{"compound": "BiYNa₂Te₄", "space_group": "P2/m", "method": "DFT (PBEsol)", "mean atomic volume [Å³/atom]": 31.4}
{"compound": "AlGa₂Y₂Sb₅", "space_group": "R3m", "method": "r2SCAN+D3(BJ)", "mean atomic volume [Å³/atom]": 33.2}
{"compound": "Al₂Ga₂BN₅", "space_group": "Imm2", "method": "hybrid DFT (HSE06)", "mean atomic volume [Å³/atom]": 9.8}
{"compound": "MoWNbTa", "space_group": "I4/mmm", "system": "-1.5% biaxial strain in the (001) plane", "method": "r2SCAN+SOC", "mean atomic volume [Å³/atom]": 16.4}
{"compound": "GeSi₇C₈", "space_group": "F4̄3m", "method": "DFT (PBEsol)", "mean atomic volume [Å³/atom]": 10.5}
{"compound": "Ba₃GeS₄O", "space_group": "R3m", "method": "MACE-MPA-0 (machine-learned potential)", "mean atomic volume [Å³/atom]": 29.4}
{"compound": "MoTiW₂Te₈", "space_group": "P3m1", "method": "rVV10", "mean atomic volume [Å³/atom]": 27.0}
{"compound": "CuPd₅", "space_group": "P4/mmm", "method": "EAM (force field)", "mean atomic volume [Å³/atom]": 14.3}
{"compound": "WN₂", "space_group": "Fd3̄m", "method": "DFT (r2SCAN)", "mean atomic volume [Å³/atom]": 25.6, "experiment": "WN2 (R-3m): volume 13.18 Å³/atom (diffraction)"}
{"compound": "SnAuZr₄C₂", "space_group": "P6̄m2", "method": "r2SCAN+D3(BJ)+SOC", "mean atomic volume [Å³/atom]": 17.3}
{"compound": "InV₂", "space_group": "I4/mmm", "system": "-2% biaxial strain in the (001) plane", "method": "hybrid DFT (HSE06)", "mean atomic volume [Å³/atom]": 15.4}
{"compound": "MgTe", "space_group": "F-43m", "system": "-1% uniaxial strain along [001]", "method": "PET-MAD-S 1.6 (machine-learned potential)", "mean atomic volume [Å³/atom]": 33.7, "experiment": "unstrained MgTe (P63mc): volume 33.00 Å³/atom (diffraction)"}